{"formula": "V₃NbW₂Ag₂", "sg": "Pmm2, orthorhombic", "case": "at 3 GPa", "xc": "r2SCAN+D3(BJ)", "volume per atom [Å³ per atom]": 15}
{"formula": "GaCu₂Ag", "sg": "P4/mmm, tetragonal", "xc": "HSE12s", "C44 [GPa]": 72.87}
{"formula": "CaLi4As2", "sg": "R-3m", "xc": "r2SCAN", "volume per atom [Å³ per atom]": 18}
{"formula": "Mg2SnSe4", "sg": "I-42m", "xc": "PBEsol", "compression modulus [GPa]": 24}
{"formula": "fcc Ir", "sg": "Fm3̄m, cubic", "case": "-3% biaxial strain in the (110) plane", "xc": "rMS-RPBEl", "volume per atom [Å³ per atom]": 13, "experiment": "unstrained Ir (Fm-3m): volume 14.15 Å³/atom (diffraction)"}
{"formula": "Ca₅Al₄Sn", "sg": "P4/mmm, tetragonal", "xc": "r2SCAN", "ΔHf [eV atom⁻¹]": -0.3}
{"formula": "CrSi₂", "sg": "P4/mmm, tetragonal", "xc": "WC", "remark": "not the ground state", "ΔHf [eV atom⁻¹]": -0.2, "experiment": "CrSi2 (C40, P6222): formation enthalpy -24 kcal/mol"}
{"formula": "Ti2MoSe2Te4", "sg": "P3m1", "xc": "PBEsol+DMFT", "maximum long-time d-shell magnetic moment in the paramagnetic phase [μ_B]": 0.105, "max. d-shell μ_inst [μ_B]": 1.810, "m*/m_band": 1.138}
{"formula": "Co₅Pd", "sg": "P3̄m1, trigonal", "xc": "WC", "average DOS within approximately ±0.2 eV of the Fermi level [states/eV per atom]": 1.089, "spin polarization near EF [%]": -71.07, "largest local magnetic moment (spin contribution) [μ_B]": 1.726}
{"formula": "RuCu₂O₅", "sg": "I4mm, tetragonal", "xc": "LDA", "calculated bandgap energy [eV]": 0.0}
{"formula": "Au4TeSe5", "sg": "I4/m", "xc": "PBEsol", "calculated bandgap energy [eV]": 0.0}
{"formula": "Ti2SnSe6", "sg": "P-31m", "case": "at 0.5 GPa", "xc": "rev-vdW-DF2", "volume per atom [Å³ per atom]": 23}
{"formula": "BaEuAg₂Cu₂Ge₄", "sg": "C222, orthorhombic", "case": "+1% uniaxial strain along [001]", "xc": "HISS", "average DOS within approximately ±0.2 eV of the Fermi level [states/eV per atom]": 0.294, "spin polarization near EF [%]": 0.31, "largest local magnetic moment (spin contribution) [μ_B]": 6.968}
{"formula": "Zn₈S₅Se₂Te", "sg": "P3m1, trigonal", "xc": "AM05", "remark": "doubtful: the gap is so narrow that the bands may be inverted", "effective mass of electrons [mₑ]": 0.13}
{"formula": "Hg₂SiS₄", "sg": "I4̄2m, tetragonal", "xc": "MACE-MPA-0 (machine-learned potential)", "ΔHf [eV atom⁻¹]": -0.4}
{"formula": "MgCdZnHgSe₄", "sg": "Pmm2, orthorhombic", "xc": "PBEsol+D3(BJ)", "calculated bandgap energy [eV]": 0.8}
{"formula": "Cu2ZrS3", "sg": "Cc", "xc": "N12", "remark": "doubtful: it includes the strain energy of another functional's geometry", "ΔHf [eV atom⁻¹]": -0.7}
{"formula": "Fe₂InSi", "sg": "P4/mmm, tetragonal", "xc": "r2SCAN", "remark": "doubtful: it relaxed to a cell whose proportions differ from the given one's by over 8%", "lowest optical phonon frequency at Γ (imaginary shown as negative) [cm-1]": 108.6}
{"formula": "CrCo₃", "sg": "Pmmm, orthorhombic", "xc": "TM", "remark": "doubtful", "ΔHf [eV atom⁻¹]": 0.1}
{"formula": "Pt₂Cu₄Al₉", "sg": "P3̄m1, trigonal", "xc": "EAM (force field)", "remark": "doubtful: it relaxed to a cell whose proportions differ from the given one's by over 8%; without LO-TO splitting", "ω_max(Γ) [cm-1]": 324}
{"formula": "Pt₂CoAl₂", "sg": "I4/mmm, tetragonal", "xc": "AM05", "average DOS within approximately ±0.2 eV of the Fermi level [states/eV per atom]": 0.943, "spin polarization near EF [%]": -70.98, "largest local magnetic moment (spin contribution) [μ_B]": 1.625}
{"formula": "B₄P₃As", "sg": "P3m1, trigonal", "case": "+3.6% shear strain between [11-20] and [1-100]", "xc": "PBEsol", "lowest optical phonon frequency at Γ (imaginary shown as negative) [cm-1]": 130.1, "direction-averaged optical dielectric constant": 9.426, "long-wavelength index of refraction (isotropic average)": 3.070}
{"formula": "Sc₂RhCoGa₄", "sg": "Amm2, orthorhombic", "xc": "MACE-MPA-0 (machine-learned potential)", "volume per atom [Å³ per atom]": 16}
{"formula": "NpIr₂Si₂", "sg": "P4/nmm, tetragonal", "xc": "PBEsol", "remark": "not the ground state", "lowest optical phonon frequency at Γ (imaginary shown as negative) [cm-1]": 59.91}